| formula | symmetry | system | theory | result | lab value |
|---|---|---|---|---|---|
| demicheleite-(I) (BiSI) | Pnma | - | r2SCAN+D3(BJ) | cell length a 8.592 angstrom; lattice parameter b 4.174 angstrom; c-axis length 10.41 angstrom | a = 8.513, b = 4.176, c = 10.262 Å (powder X-ray diffraction, on the paper's own axes) |
| ordered TaAs$_{0.5}$P$_{0.5}$ | Imm2, #44 | - | DFT (LDA) | cell length a 3.328 angstrom; lattice parameter b 3.366 angstrom; c-axis length 11.37 angstrom; mass density 12.20 g/cc; average nearest-neighbor distance 2.520 angstrom; shortest interatomic distance d$_{min}$ 2.493 angstrom | - |
| Cu$_2$OSe | P-4m2, #115 | F$_\text{O}$, dopant: F, 25% | DFT-PBE | cell length a 3.261 angstrom; c-axis length 5.988 angstrom; avg. dopant–NN distance (4 neighbors) 2.122 angstrom; atomic volume change ΔΩ/Ω$_0$ 2.269 % | - |
| sphalerite (ZnS) | - | - | DFT-PBEsol | cell length a 5.358 angstrom | a = 5.409 Å (zincblende, pure end member of linear composition fit) |
| wurtzite CdS | P63mc | Mg substituting for Cd, 1 in 18 | DFT-r2SCAN | cell length a 4.156 angstrom; c-axis length 6.751 angstrom; avg. dopant–NN distance (4 neighbors) 2.461 angstrom; atomic volume change ΔΩ/Ω$_0$ -0.611 % | - |
| MgZn3O4 | Pm-3m | Sb substituting for Zn, 1 in 12 | DFT-PBE | cell length a 4.393 angstrom; avg. dopant–NN distance (6 neighbors) 2.295 angstrom; atomic volume change ΔΩ/Ω$_0$ 5.763 % | - |
| m-ZrO$_2$ | - | - | DFT-PBE | cell length a 5.190 angstrom; lattice parameter b 5.243 angstrom; c-axis length 5.379 angstrom; conventional unit-cell parameter β 99.68 deg | a = 5.145, b = 5.208 Å (monoclinic (baddeleyite), on the paper's own axes) |
| Bi2O2Se | I4/mmm | - | DFT-PBE | cell length a 3.927 angstrom; c-axis length 12.40 angstrom; mass density 9.185 g/cc; average nearest-neighbor distance 2.538 angstrom; shortest interatomic distance d$_{min}$ 2.342 angstrom | a = 3.88, c = 12.16 Å (tetragonal layered) |